Computed values

1. Tb₃₂MgPo₃₁ [Pm3̄m]: r2SCAN+rVV10 volume 31.3 Å³ per atom
2. SrCr₂O₇ [P4₂/nmc]: r²SCAN volume 14.9 Å³ per atom [measured: volume 14.85 Å³/atom (diffraction)]
3. Ta₃Be₂ [P4/mbm]: r²SCAN volume 14.1 Å³ per atom
4. Ag₃₂Sn₇RuSe₃₂ [Cm]: r2SCAN+rVV10 volume 24.1 Å³ per atom
5. Pb₂SiS₆ [Ibam]: r2SCAN+rVV10 volume 28.3 Å³ per atom
6. Sr₂Rh [P3̄m1]: r²SCAN volume 38.1 Å³ per atom
7. orthorhombic BaCl₂ [Pnma]: r²SCAN volume 29.6 Å³ per atom [measured: volume 29.24 Å³/atom (diffraction)]
8. Mg₂ZnAs₂ [P3m1]: r²SCAN volume 19.9 Å³ per atom
9. Zr8In [Cmcm], no spin: r2SCAN+rVV10 volume 22.9 Å³ per atom
10. Ba₃Ga₂O₆ [P2₁/c]: r²SCAN volume 18.6 Å³ per atom
11. Ag₂ZrBr₆ [R3̄]: r2SCAN+rVV10 volume 28.4 Å³ per atom
12. Co₅Os₁₁ [P4/mmm]: r²SCAN volume 12.9 Å³ per atom